Q: What does r²SCAN give for Sn₃Co₂ (space group P6₃/mmc)?
A: The average DOS within approximately ±0.2 eV of the Fermi level is 0.684 states/eV per atom.

Q: What does r²SCAN give for NiCo₃MoSi₇ (space group Pmm2)?
A: The average DOS within approximately ±0.4 eV of the Fermi level is 0.260 states/eV per atom.

Q: What does r²SCAN give for Bi₂Ba₅OSe (space group P4/mmm) (same cell size and shape as Ba₅Bi₂OTe)?
A: The elastic Debye temperature θ_D is 181.6 K.

Task: estimate the LDA result for Ta7Mo (space group I4/mmm) (+1.5% biaxial strain in the (001) plane, other dimensions held).
Answer: calculated energy band gap 0.00 eV

Task: estimate the PBEsol result for GaNbZrC (space group P6̄m2) (P6̄m2 site ordering, fraction of unlike pairs = 33%).
Answer: average volume per atom 15.2 Å³ per atom

In the lab, W2Zr (Fd-3m) shows a volume of 18.36 Å³/atom (diffraction).
Task: estimate the PET-OMAD-S (machine-learned potential) result for W₂Zr (space group Fd3̄m).
Answer: average volume per atom 18.2 Å³ per atom

Task: estimate the PBEsol result for NaCl-type terbium monotelluride ((110) biaxial strain, ε_∥ = +2%, ε_⊥ = 0) (remark: doubtful: the cells may be in different spin or electronic states, so their differences needn't come from the stated change).
Answer: magnetization M 2.79 μB/atom

Q: What does PBEsol give for Ir₂FeCr (space group Pmmm)?
A: The E_form is -0.14 eV atom⁻¹.